YPd6Ga (P4/mmm) by r²SCAN -> electronic DOS in a window of about ±0.2 eV centered on the Fermi energy 0.625 states/eV per atom
ZrTaHf₂ (Fm-3m) by LDA -> electronic DOS in a window of about ±0.2 eV centered on the Fermi energy 1.669 states/eV per atom, average electron speed at the Fermi level 4.074 10⁵ m/s
Ir₄Ni (Immm) by HSE06 -> electronic DOS in a window of about ±0.2 eV centered on the Fermi energy 0.762 states/eV per atom, GH 197.8 GPa, E_Hill 502.0 GPa, Hill-averaged Poisson ratio 0.269, polycrystalline P-wave velocity 5.514 km/s, shear sound speed (polycrystalline) 3.101 km/s
TiAgSn (P63/mmc) by HSE12 -> electronic DOS in a window of about ±0.2 eV centered on the Fermi energy 0.484 states/eV per atom
Ti₂V₃C₄ (C2/m) by HSE06 -> electronic DOS in a window of about ±0.2 eV centered on the Fermi energy 0.301 states/eV per atom
VFeCoIn (F-43m) by TASK (remark: not the ground state; doubtful) -> electronic DOS in a window of about ±0.2 eV centered on the Fermi energy 0.881 states/eV per atom, average electron speed at the Fermi level 2.564 10⁵ m/s, spin polarization near EF -40.31 %, highest spin magnetic moment among all atomic sites 2.708 μB
HfCo₂Cu (P4/mmm), using the HfRh₂Cu cell parameters by LDA -> electronic DOS in a window of about ±0.2 eV centered on the Fermi energy 1.064 states/eV per atom, average electron speed at the Fermi level 1.717 10⁵ m/s, spin polarization near EF -76.84 %, highest spin magnetic moment among all atomic sites 0.441 μB
Hf₂VPt (P4/mmm) by LDA -> electronic DOS in a window of about ±0.2 eV centered on the Fermi energy 0.932 states/eV per atom, average electron speed at the Fermi level 3.676 10⁵ m/s
HfPd₆Zn (P4/mmm), under biaxial strain of -0.75% in the (001) plane by HISS -> electronic DOS in a window of about ±0.2 eV centered on the Fermi energy 0.341 states/eV per atom, energy difference ΔE with respect to the unstrained lattice 0.826 meV per atom, average of the two in-plane principal stresses (tension taken as positive) -1.199 GPa
Rh₂Cu₃ (I4/mmm) by rev-vdW-DF2+SOC -> electronic DOS in a window of about ±0.2 eV centered on the Fermi energy 1.242 states/eV per atom, highest spin magnetic moment among all atomic sites 0.355 μB, largest single-atom μ_orb (magnitude) 0.029 μB
YScCu (I4mm), on the lattice of YScAg by HSEsol -> electronic DOS in a window of about ±0.2 eV centered on the Fermi energy 0.598 states/eV per atom, spin polarization near EF -7.83 %, highest spin magnetic moment among all atomic sites 0.068 μB
CdZrCu₄ (F-43m) by r²SCAN -> electronic DOS in a window of about ±0.2 eV centered on the Fermi energy 0.203 states/eV per atom
Ti₄GeC₂Sb (P-6m2) by HSE06 -> electronic DOS in a window of about ±0.2 eV centered on the Fermi energy 0.437 states/eV per atom
TaPt (Pmma) by r²SCAN -> electronic DOS in a window of about ±0.2 eV centered on the Fermi energy 0.765 states/eV per atom, average electron speed at the Fermi level 4.084 10⁵ m/s, orientationally averaged unscreened plasma frequency 5.377 eV, directionally averaged resistivity–mean free path product 9.462 10⁻¹⁶ Ω m²
VRh (P2/m), under biaxial strain of +2% in the (001) plane by vdW-DF3-opt2 -> electronic DOS in a window of about ±0.2 eV centered on the Fermi energy 0.794 states/eV per atom, energy difference ΔE with respect to the unstrained lattice 14.03 meV per atom, average of the two in-plane principal stresses (tension taken as positive) 7.873 GPa
NiMgGa (Amm2) by HSE06 (remark: doubtful: the k-mesh, or the interpolation on it, may be too coarse) -> electronic DOS in a window of about ±0.2 eV centered on the Fermi energy 0.358 states/eV per atom
NbRh₅ (Cmmm), under biaxial strain of +2.4% in the (001) plane by HISS -> electronic DOS in a window of about ±0.2 eV centered on the Fermi energy 0.450 states/eV per atom, energy difference ΔE with respect to the unstrained lattice 22.30 meV per atom, average of the two in-plane principal stresses (tension taken as positive) 10.32 GPa
YAu₃B₂ (P6/mmm) by PBEsol -> electronic DOS in a window of about ±0.2 eV centered on the Fermi energy 0.536 states/eV per atom, GH 52.29 GPa, E_Hill 141.9 GPa, elastic stiffness c11 214.7 GPa, elastic stiffness c12 132.3 GPa, elastic stiffness c13 138.8 GPa
TiWIr₆ (P4/mmm) by PBEsol -> electronic DOS in a window of about ±0.2 eV centered on the Fermi energy 0.367 states/eV per atom, GH 236.6 GPa, E_Hill 580.9 GPa, elastic stiffness c11 705.0 GPa, elastic stiffness c12 124.3 GPa, elastic stiffness c13 235.7 GPa
CdHf₃N₄ (Pm-3m) by BEEF-vdW -> electronic DOS in a window of about ±0.2 eV centered on the Fermi energy 0.167 states/eV per atom, GH 138.8 GPa, E_Hill 347.6 GPa, elastic stiffness c11 457.1 GPa, elastic stiffness c12 121.2 GPa, elastic stiffness c44 122.2 GPa
L12-ordered AgCu₃, using the PdCu₃ cell parameters by HSEsol -> electronic DOS in a window of about ±0.2 eV centered on the Fermi energy 0.282 states/eV per atom
MgCdPd3Si (R3m), -1.6% uniaxial strain along [1-100] by r²SCAN -> electronic DOS in a window of about ±0.2 eV centered on the Fermi energy 0.197 states/eV per atom, energy difference ΔE with respect to the unstrained lattice 2.043 meV per atom, uniaxial stress σ (positive in tension) -2.517 GPa
YNiAs (P6₃/mmc) by HSE06 -> electronic DOS in a window of about ±0.2 eV centered on the Fermi energy 0.277 states/eV per atom
YTiNbIr₂ (I-4m2) by HSE06 -> electronic DOS in a window of about ±0.2 eV centered on the Fermi energy 0.510 states/eV per atom
MnGe (P213) by MS1 -> electronic DOS in a window of about ±0.2 eV centered on the Fermi energy 0.532 states/eV per atom, spin polarization near EF -12.61 %, highest spin magnetic moment among all atomic sites 2.650 μB; vs observed: ordered moment = 1.83 μB (B20 cubic, for Mn, 10 K, neutron powder diffraction)
LaPdP (I4₁md) by LDA -> electronic DOS in a window of about ±0.2 eV centered on the Fermi energy 0.450 states/eV per atom
Hf₂Ge (I4/mcm), +4.5% strain applied along the [100] axis by PBEsol (remark: doubtful) -> electronic DOS in a window of about ±0.2 eV centered on the Fermi energy 0.372 states/eV per atom
Al₅GaSn (P4/mmm) by r²SCAN -> electronic DOS in a window of about ±0.2 eV centered on the Fermi energy 0.387 states/eV per atom
V₂Al (Cmcm), under biaxial strain of +3% in the (010) plane by HISS -> electronic DOS in a window of about ±0.2 eV centered on the Fermi energy 0.559 states/eV per atom, energy difference ΔE with respect to the unstrained lattice 15.85 meV per atom, average of the two in-plane principal stresses (tension taken as positive) 5.651 GPa
Zn3Si (Cmmm), on the lattice of Cu3Si by LDA -> electronic DOS in a window of about ±0.2 eV centered on the Fermi energy 0.259 states/eV per atom
Ta₂WMo (P4/mmm) by PBEsol+SOC -> electronic DOS in a window of about ±0.2 eV centered on the Fermi energy 0.677 states/eV per atom, average electron speed at the Fermi level 6.534 10⁵ m/s
NbTiC₂ (Pmmn), using the ZrTiC₂ cell parameters by PBEsol -> electronic DOS in a window of about ±0.2 eV centered on the Fermi energy 0.344 states/eV per atom